Calculated properties

Compound	Space group	System	Theory	Formation energy [eV/atom]	lab value
monoclinic FeTcO₄	C2/m	-	r2SCAN+U	-1.67	-
cubic rhenium(VI) oxide	-	-	r2SCAN	-1.76	formation enthalpy -588.6 kJ/mol (Knudsen effusion with mass spectrometry)
orthorhombic Ce₂Co₃Ge₅	Ibam	-	r2SCAN	-0.54	-
hexagonal titania	P-62m	-	PBE	-2.71	TiO2 (phase not stated): formation enthalpy -944 kJ/mol, or -3.261 eV/atom (298 K)
Be2C	Fm-3m	-	r2SCAN	-0.29	formation enthalpy -117 kJ/mol (298 K, solution calorimetry in hydrochloric acid)
orthorhombic LSAO	Cmcm	-	r2SCAN	-3.44	-
C5H9N3S2	P1	-	r2SCAN+D4	0.05	-
cubic Ca₄Mg₄Fe₃H₂₂	P-43m	-	r2SCAN	-0.47	-
monoclinic (SCl₂F)(BF₄)	Cm	-	r2SCAN+D4	-1.94	-
IrZn2In	Fm-3m	-	r2SCAN	0.01	-
rhombohedral NaSn₂As₂	R-3m	-	rev-vdW-DF2	-0.28	-
orthorhombic Tl₂Cu₂SnS₄	Ibam	-	r2SCAN	-0.41	-
monoclinic Cs₂NiO₂(O₂)	C2/m	-	r2SCAN+U	-1.08	-
monoclinic CsHgBO₃	C2/c	-	r2SCAN	-1.66	-
orthorhombic U₂CSe₂	Pnma	-	r2SCAN+rVV10	-1.04	-
monoclinic La₂Cd₇In₂Bi₉	Cm	non-spin-polarized	r2SCAN	-0.23	-